Computed values

Formula & Symmetry & System & Functional & Calculated energy gap [eV] & lab value \\
\hline
TiS$_{2}$ & P-3m1 & - & r2SCAN+rVV10 & 0.15 & band gap 0.17 eV (1T) \\
CuTl$_{5}$Se$_{8}$ & P-42m & - & LAK & 0.00 & - \\
ordered Zr$_{0.5}$Ti$_{0.5}$O$_{2}$ & I-4m2 & - & PBE & 2.31 & Zr0.5Ti0.5O2 (alloy, Pbcn): band gap 3.65 eV (diffuse reflectance at room temperature) \\
Mg$_{2}$CdZn$_{2}$Te$_{5}$ & Imm2 & -1.5% biaxial strain in the (010) plane & PBEsol & 1.40 & - \\
Si5GeN8 & Pm & +3% uniaxial strain along [100] & PBEsol & 3.85 & - \\
MgZrSb$_{2}$ & R-3m & - & rSCAN & 0.00 & - \\
NaAgO & I4/mmm & - & RPBE & 1.36 & - \\
Ga$_{2}$AlN$_{3}$ & Imm2 & - & HSE06@PBE & 3.81 & Ga2AlN3 (alloy, P63mc): band gap 4.09 eV (film, photoluminescence peak) \\